First-principles data

Q: What does AM05 give for SrCa2P2 (space group P-3m1)?
A: The average volume per atom is 28.1 Å3/atom.

Q: What does DFT-PBEsol give for InGa3P2Sb2 (space group P-4m2) (-3% biaxial strain in the (001) plane) (remark: without LO-TO splitting)?
A: The highest phonon wavenumber at q = 0 (without LO–TO splitting) is 337 cm⁻¹.

Q: What does DFT-PBEsol give for ZrIn2F6 (space group C2/m) (+1% uniaxial strain along [100])?
A: The energy difference ΔE with respect to the unstrained lattice is 0.151 meV per atom and the tension-positive uniaxial stress is 0.237 GPa.

Q: What does OFR2 give for ZnSrBa (space group P4/mmm) (on the lattice of BaCaZn)?
A: The average DOS within approximately ±0.2 eV of the Fermi level is 0.907 states/eV per atom.

Task: estimate the PET-OMat-S (machine-learned potential) result for MgGeSnS3 (space group P3m1).
Answer: lowest zone-center optical phonon frequency (negative if imaginary) -27.70 cm⁻¹

Q: What does OFR2 give for Al3Mo (space group P4/mmm) (remark: doubtful)?
A: The average DOS within approximately ±0.2 eV of the Fermi level is 0.542 states/eV per atom and the ⟨vF⟩ is 5.201 10⁵ m/s.

Task: estimate the PET-MAD-S 1.6 (machine-learned potential) result for RhRuSr2Si2 (space group P-4m2).
Answer: average volume per atom 23.0 Å3/atom

Task: estimate the DFT-HSE06 result for VCdCu2S2Se2 (space group Fmm2).
Answer: formation energy per atom -0.64 eV per atom

Task: estimate the vdW-DF3-opt2 result for HfZnSb (space group P4/nmm).
Answer: average DOS within approximately ±0.2 eV of the Fermi level 0.384 states/eV per atom

Q: What does DFT (LDA) give for Bi2PbCd (space group I-42d)?
A: The average DOS within approximately ±0.4 eV of the Fermi level is 0.213 states/eV per atom, the GH is 11.55 GPa, the Young's modulus E in the Hill approximation is 31.50 GPa, the single-crystal elastic constant C11 is 47.96 GPa, the single-crystal elastic constant C12 is 34.53 GPa and the single-crystal elastic constant C13 is 33.25 GPa.

Task: estimate the PBEsol+D3(BJ) result for MgHg2Zn2S5 (space group Imm2).
Answer: calculated direct band gap 0.960 eV

Q: What does DFT-r2SCAN give for CdHg2Zn2S5 (space group R3m)?
A: The formation energy per atom is -0.62 eV per atom.

Task: estimate the DFT-HSE06 result for In3ZnLaBa (space group P3m1).
Answer: average DOS within approximately ±0.4 eV of the Fermi level 0.300 states/eV per atom, GH 28.95 GPa, Young's modulus E in the Hill approximation 68.41 GPa, highest zone-center phonon frequency of the computed cell 158.7 cm⁻¹, Poisson's ratio νH in the Hill approximation 0.181 and isotropic aggregate VP 3.434 km/s

In the lab, CuLaO2 (R-3m) shows a volume of 18.10 Å³/atom (diffraction).
Task: estimate the DFT-r2SCAN result for delafossite CuLaO2.
Answer: average volume per atom 18.1 Å3/atom

Task: estimate the DFT-HSE06 result for TiYO (space group P4/nmm).
Answer: lowest zone-center optical phonon frequency (negative if imaginary) 109.7 cm⁻¹

Task: estimate the HISS result for Zn2NiCo (space group P4/mmm).
Answer: magnetic moment per atom 0.38 μB per atom